When TlCu4Se3 [P4/mmm] is calculated with PBEsol, the cell parameter a is 3.833 Å, the cell length c is 10.10 Å, the mass per unit volume is 7.781 g cm⁻³, the avg. NN distance rNN is 2.537 Å, the min. Tl–1NN distance is 3.343 Å and the distance from Tl to its farthest first-shell neighbor is 3.343 Å. In experiments on it, a = 3.976 Å (300 K, powder X-ray diffraction).

When YSc [P6̄m2] is calculated with PBEsol, the lowest q = 0 optical phonon frequency ν_opt (minus sign if imaginary) is 113.6 1/cm.

When CaPd₂Ge₂ [I4/mmm] (+3% (001) biaxial strain, out-of-plane dimension fixed) is calculated with r2SCAN, the density of states within about 0.2 eV of the Fermi energy is 0.503 states/eV per atom, the E_strain is 17.40 meV atom⁻¹ and the half-trace of the in-plane stress tensor (compression negative) is 4.868 GPa.

When SrCa₃F₈ [Pm3̄m] (uniaxially strained by +3% along [111], zero transverse strain) is calculated with PBEsol, the lowest q = 0 optical phonon frequency ν_opt (minus sign if imaginary) is 94.07 1/cm, the average electronic part of the relative permittivity is 2.288, the long-wavelength refractive index n∞ averaged over polarisation directions is 1.512 and the birefringence Δn (ne − no) is -0.005.

When wurtzite indium arsenide [P6₃mc] is calculated with PET-OMAD-S (machine-learned potential) (remark: without LO-TO splitting), the top zone-centre optical mode is 209 1/cm. When InAs (P63mc) is measured, the highest zone-centre phonon is 217.2 cm⁻¹ (nanostructure, 78 K, Raman scattering).

We ran LDA on YGaN₂ [P4̄m2] and found that its E_f is -1.29 eV per atom.

When VNbS4 [Cmmm] is calculated with PBE, the density of states within about 0.2 eV of the Fermi energy is 0.653 states/eV per atom.

When SrNaIn₂ [Fm3̄m] (under uniaxial strain of -2.4% in the [110] direction) is calculated with PBE, the V/N is 30.5 Å3/atom.

When Ba₂H₃NO₆ [P6̄2m] (uniaxially strained by +2% along [0001], zero transverse strain) is calculated with r2SCAN (remark: doubtful), the orientationally averaged effective hole mass (harmonic average) is 1.484 m_0.

We ran GFN1-xTB (tight binding) on Ga₄P₂AsSb [Pmm2] and found that its Debye temperature (elastic) is 292.5 K.

When Al₄Ga₄Sb₅As₃ [P3m1] is calculated with PBE+D3 (remark: doubtful: it includes the strain energy of another functional's geometry), the E_f is -0.22 eV per atom.

We ran PBE on a sheet of VSSe and found that its net magnetization is 0.23 μB per atom.

When ScInGa₂O₆ [R3] (fixed ScInAl₂O₆ cell) is calculated with PBEsol, the calculated electronic band gap is 3.35 eV.

We ran GFN1-xTB (tight binding) on β-Si3N4 [P63/m] (-2% uniaxial strain along [1-100]) and found that its me* is 1.30 m_0. In experiments on Si3N4 (amorphous), the electron mass is 0.5 m_e (film, approximate value).

We ran LDA on MgCdZn₃S₅ [R3m] and found that its E_f is -0.95 eV per atom.

We ran PBEsol on WMo [Cmme] ((001) biaxial strain, ε = +1.5%) and found that its density of states within about 0.2 eV of the Fermi energy is 0.547 states/eV per atom, its average vF is 7.414 10⁵ m/s, its E_strain is 9.568 meV atom⁻¹ and its half-trace of the in-plane stress tensor (compression negative) is 6.836 GPa.

When HfZrO₄ (HZO) [Pc] is calculated with HSE06@PBE, the calculated smallest valence-to-conduction band gap at the same k-point is 6.197 eV.

When Ti₃Ru₅ [Im3̄m] is calculated with SevenNet-l3i5 (machine-learned potential), the E_f is -0.48 eV per atom.

We ran PBE+rVV10L on YInAlN₃ [P3̄m1] (ordered, space group P3̄m1, 0% unlike pairs) (remark: doubtful: it includes the strain energy of another functional's geometry) and found that its ΔE relative to the P3m1 configuration is -5.068 meV atom⁻¹.

We ran PBE on PbGe₃Si₂N₈ [Pm] (uniaxially strained by -3.6% along [010], zero transverse strain) and found that its avg. NN distance rNN is 1.804 Å, its min. Pb–1NN distance is 2.087 Å and its distance from Pb to its farthest first-shell neighbor is 2.167 Å.

When SnZn₄S₅ [R3m] is calculated with PBE, the mass per unit volume is 4.181 g cm⁻³, the avg. NN distance rNN is 2.400 Å, the cell parameter a is 3.878 Å, the cell length c is 49.46 Å and the average distance from the Sn site to its 4 nearest neighbors is 2.843 Å.

We ran SevenNet-0 (machine-learned potential) on WMoO₅ [Amm2] and found that its V/N is 14.2 Å3/atom.

When HfTi₂CN₂ [P3m1] is calculated with PBEsol, the calculated electronic band gap is 0.00 eV.

We ran HSE06@PBE on wurtzite MgTe [P63mc] and found that its calculated electronic band gap is 3.28 eV. Experimentally, MgTe (P63mc) has a band gap of 3.49 eV (β, wurtzite, direct).